Computed values

formula  symmetry  functional  remark  formation energy from the elements [eV atom⁻¹]  expt.
V3Al  Cmmm  rMS-RPBEl  doubtful: it includes the strain energy of another functional's geometry  -0.10  -
Sr2Sb2Te  I4/mmm  r2SCAN+SOC  doubtful: it includes the strain energy of another functional's geometry  -1.20  -
Ca3PBr3  Pm-3m  r²SCAN  -  -2.11  -
Ba2CuAg3O4  C2/m  SevenNet-0 (machine-learned potential)  -  -1.23  -
Ta2Mo2C3  C2/m  r2SCAN-L  doubtful: it includes the strain energy of another functional's geometry  -0.41  -
MgCd2HgSeTe3  P1  r²SCAN  -  -0.62  -
Cs4OBr2  I4/mmm  DFT-LDA  doubtful: it includes the strain energy of another functional's geometry  -1.67  -
Fr2PtH2  I4/mmm  GGA-PBEsol  -  -0.24  -
Na3LuCl6  R-3  r²SCAN  doubtful: it includes the strain energy of another functional's geometry  -2.28  -
Al3GaP4S12Se4  P1  PET-MAD-S 1.6+D3(BJ) (machine-learned potential)  -  -0.66  -
SrPdZnGe2  I-4m2  OFR2  doubtful: it includes the strain energy of another functional's geometry  -0.58  -
PtAg3  I4/mmm  DFT-LDA  doubtful: it includes the strain energy of another functional's geometry  0.04  -
B2 ScIr  Pm-3m  HSE  doubtful: it includes the strain energy of another functional's geometry  -1.24  formation enthalpy = -179.4 kJ/mol (powder, direct synthesis calorimetry)
Cs3Ag3As2  R-3m  PET-OMat-S+D3(BJ) (machine-learned potential)  -  -0.30  -
Ta2W3S10  Cm  PET-MAD-S 1.6 (machine-learned potential)  doubtful: it includes the strain energy of another functional's geometry  -1.06  -
CaPt3PdB  P6/mmm  PET-OMat-S (machine-learned potential)  -  -0.68  -